DFT results

formula, space group, case, measured, theory, remark, computed band gap [eV]
Bi2Se2IBr, Pm, "+2.4% [001] uniaxial strain, lateral dimensions fixed", -, rVV10, -, 0.98
Ti2InC, P6_3/mmc, (10-10)-plane biaxial strain: +2.4%, "unstrained Ti2InC (P63/mmc): band gap = 0 eV (a metal, no gap)", rMS-RPBEl, -, 0.00
B3NP2, Imm2, uniaxial strain ∥ [001]: +2.4%, -, DD-RSH-CAM, -, 1.56
SrZrSb, I4/mmm, -, -, DFT-LDA, -, 0.00
Mg5CdTe3Se3, Pmm2, -, -, r²SCAN, -, 0.28
CaZn7O8, P3m1, "(10-10) in-plane biaxial strain of +2.25%, no out-of-plane cell relaxation", -, HSE, -, 2.67
PtFe2Pd, P4/mmm, -, -, WC, -, 0.00
Sr2Ca2Bi2S, I4/mmm, -, -, GW (G₀W₀@HSE06), -, 1.41
Mg2Hg3Zn3Se8, P3m1, lattice fixed to that of Mg2Hg3Zn3S8, -, DFT-LDA, doubtful: the gap is so narrow that the bands may be crossed or inverted, 0.03
Zn2InGa3O8, R-3m, -, -, sX-LDA, -, 3.72
PB3O6, C2, -, -, HSE, -, 6.12
SrPtAl, P-62m, -, -, HSE, -, 0.00
BaScO3, Pm-3m, -, -, HSE03+SOC, -, 0.00
SrSnF6, P312, strained +3.6% in shear between [11-20] and [1-100], -, r²SCAN, -, 6.58
dimanganese nitride, P6_3/mmc, 2 GPa, -, HSE, -, 0.00
K2NaLiTeSe, I2_12_12_1, -, -, HSE, -, 3.08
magnesium gallium selenide, P-42m, -, "MgGa2Se4 (defect chalcopyrite-like, tetragonal, I-4): band gap = 2.96 eV (powder, 300 K, UV-Vis-NIR diffuse reflectance)", DFT-LDA, -, 1.20
ZnBi2F8, C2/m, -, -, GGA-PBEsol, -, 4.41
Sr2AuP, R3m, -, -, evGW0@r2SCAN, -, 1.02
barium iodide, I4/mmm, -, -, r2SCAN+D3(BJ), -, 3.98
In3Al3NP5, P3m1, uniaxial strain ∥ [1-100]: +0.5%, -, r2SCANh, -, 0.32
Ti4ZrN4, I4/m, -, -, rev-vdW-DF2, -, 0.00
orthorhombic ruthenium diboride, -, -, "band gap = 0 eV (a metal, no gap)", PBEsol+DMFT, -, 0.00
Sr2PtH4, I4/mmm, (001)-plane biaxial strain: -1%, -, HSE, -, 1.28
Ti3MoRu2, P4/mmm, -, -, HSE, -, 0.00
CsAgS, P-6m2, lattice fixed to that of RbAgS, -, GGA-PBEsol, -, 0.60
Pb2SnS3, Immm, -, -, r²SCAN, -, 0.19
Ag3BiS2Te2, C2, -, -, HSE, -, 0.00
lithium indium oxide, I-42d, -, "LiInO2 (I41/amd): optical gap = 4.0 eV (from a Tauc plot, at an unstated temperature, by diffuse reflectance, on a powder)", HSE, -, 3.11
LiCo2Si, Fm-3m, -, -, PBEsol+SOC, -, 0.00
TaIrRhIn, I-4m2, -, -, HSE, -, 0.00
alpha-magnesium sesquicarbide, -, -, -, DD-RSH-CAM+SOC, -, 2.95